Computed values

Calculations on Pb4CdTeSe4 (I4/m, #87) with HSE06 yield a hole effective mass (harmonic mean over directions) of 0.321 m_0.

Calculations on Ta2NbNi intermetallic (P4/mmm, #123) with r2SCAN yield a V/N of 16.1 Å³/atom.

With LDA+U, we obtain for sodium hafnium oxide (Na2Hf2O5) (C2/m, #12) a V/N of 15.5 Å³/atom.

With PET-MAD-S 1.6 (machine-learned potential), we obtain for ZnCd3Se2Te2 (Amm2, #38) a heat of formation of -0.66 eV/atom.

With PBEsol, we obtain for Cd3Hg2STe4 (R3m, #160) a bulk modulus of 44 GPa.

Calculations on AgAuAlGaSe4 (I-4, #82) with HSE06 yield an electron effective mass m* of 0.11 m_0.

With PBEsol, we obtain for Sr2LuFeO6 (Fm-3m) (remark: not the ground state; doubtful: the gap is so narrow that the bands may be inverted) an electron effective mass m* of 0.59 m_0.

Calculations on titanium cadmium nitride (Ti2CdN) (Cmcm, #63) with PET-OMat-S (machine-learned potential) yield a lowest Γ-point phonon frequency excluding acoustic modes (imaginary reported as negative) of 44.03 1/cm.

With SevenNet-l3i5 (machine-learned potential), we obtain for wurtzite SiC (uniaxially strained by +1.2% along [1-100]) a V/N of 10.6 Å³/atom. Experiment gives unstrained SiC (P63mc) a volume of 10.34 Å³/atom (diffraction).

Calculations on potassium iridium sulfide (KIrS2) (P-3m1, #164) with PBEsol0 yield a theoretical smallest valence-to-conduction band gap at the same k-point of 3.190 eV, a G_VRH of 46.47 GPa, a VRH-averaged elastic modulus E of 117.8 GPa, an elastic constant C11 of 183.3 GPa, an elastic constant C12 of 64.13 GPa and an elastic constant C13 of 41.42 GPa.

With PBEsol+DMFT, we obtain for Hf2Mn3Fe (R-3m) (+1% uniaxial strain along [0001]) a largest long-lived d-shell local moment in the paramagnetic state of 0.781 Bohr magnetons, a maximum instantaneous local moment of a d shell of 2.161 Bohr magnetons and a ratio of the quasiparticle effective mass to the band mass of 1.804.

With PET-MAD-S 1.6 (machine-learned potential), we obtain for HfAuAl (P-6m2) a Debye temperature ΘD from the average sound velocity of 291.5 K.